Calculated properties

η-AuSn4 in Ccce, [001] axis strained uniaxially by -1.6%; MACE-MPA-0 (machine-learned potential) (remark: without LO-TO splitting); highest-frequency Γ mode without LO–TO splitting: 123 cm⁻¹
CaSrZn in P4/nmm; PET-MAD-S 1.6 (machine-learned potential) (remark: without LO-TO splitting); highest-frequency Γ mode without LO–TO splitting: 210 cm⁻¹
Si4TiZr3 in Pm; MACE-MPA-0 (machine-learned potential) (remark: without LO-TO splitting); highest-frequency Γ mode without LO–TO splitting: 363 cm⁻¹
H6NaRuY in F-43m, biaxially strained by -2.4% in the (111) plane; PBEsol (remark: without LO-TO splitting); highest-frequency Γ mode without LO–TO splitting: 1859 cm⁻¹
RaPbSeO6 in P312, on the lattice of RaPbTeO6; PBEsol (remark: without LO-TO splitting); highest-frequency Γ mode without LO–TO splitting: 612 cm⁻¹
Ca2MgZn3 in R-3m; PBEsol (remark: without LO-TO splitting); highest-frequency Γ mode without LO–TO splitting: 267 cm⁻¹
Cl2O4Sr in Ccce; r²SCAN+D3(BJ) (remark: without LO-TO splitting); highest-frequency Γ mode without LO–TO splitting: 854 cm⁻¹
Ba4CaS2Se3 in Cm, in the CaPb4Se3S2 lattice; PBEsol (remark: without LO-TO splitting); highest-frequency Γ mode without LO–TO splitting: 269 cm⁻¹
Cl6Fr2InTl in Fm-3m; PBEsol+SOC (remark: without LO-TO splitting); highest-frequency Γ mode without LO–TO splitting: 272 cm⁻¹
SiSn in P-6m2, pressure: 2 GPa; GFN1-xTB (tight binding) (remark: without LO-TO splitting); highest-frequency Γ mode without LO–TO splitting: 497 cm⁻¹
Cs2RbAsF6 in Fm-3m; LDA (remark: without LO-TO splitting); highest-frequency Γ mode without LO–TO splitting: 522 cm⁻¹
Sr2AlTaO6 in I4/m, on the lattice of Sr2AlBiO6; r2SCAN (remark: doubtful; without LO-TO splitting); highest-frequency Γ mode without LO–TO splitting: 806 cm⁻¹
HKNaSb in P3m1; vdW-DF2 (remark: without LO-TO splitting); highest-frequency Γ mode without LO–TO splitting: 1554 cm⁻¹
CoIn2 in P4/mmm; PET-OMat-S (machine-learned potential) (remark: without LO-TO splitting); highest-frequency Γ mode without LO–TO splitting: 218 cm⁻¹
CaFe2Al3 in P4/mmm; PBEsol (remark: doubtful: it relaxed to a cell whose proportions differ from the given one's by over 8%; without LO-TO splitting); highest-frequency Γ mode without LO–TO splitting: 336 cm⁻¹
CoPt3 in Pm-3m; PBEsol (remark: without LO-TO splitting); highest-frequency Γ mode without LO–TO splitting: 205 cm⁻¹
F3KLi2 in Immm, biaxially strained by +1.6% in the (010) plane; r2SCAN (remark: without LO-TO splitting); highest-frequency Γ mode without LO–TO splitting: 464 cm⁻¹
C3S2 in Cmce, at 2 GPa; r²SCAN+D3(BJ) (remark: without LO-TO splitting); highest-frequency Γ mode without LO–TO splitting: 2199 cm⁻¹
ClFRb in I4/mmm, in the CsClF lattice; PBEsol (remark: without LO-TO splitting); highest-frequency Γ mode without LO–TO splitting: 405 cm⁻¹
In2SSe2 in I41md; r2SCAN (remark: without LO-TO splitting); highest-frequency Γ mode without LO–TO splitting: 343 cm⁻¹
AsBrCl2 in P1, pressure: 2 GPa; rVV10 (remark: without LO-TO splitting); highest-frequency Γ mode without LO–TO splitting: 315 cm⁻¹
AuZn4 in Immm, in the AuAg4 lattice; MACE-MPA-0 (machine-learned potential) (remark: without LO-TO splitting); highest-frequency Γ mode without LO–TO splitting: 102 cm⁻¹
Ni5Sn in R32; MACE-MPA-0 (machine-learned potential) (remark: without LO-TO splitting); highest-frequency Γ mode without LO–TO splitting: 260 cm⁻¹
PSi in P-3m1; r²SCAN+rVV10 (remark: without LO-TO splitting); highest-frequency Γ mode without LO–TO splitting: 559 cm⁻¹ [experiment: PSi (Cmc21): highest zone-centre phonon = 554 cm⁻¹ (polarised Raman)]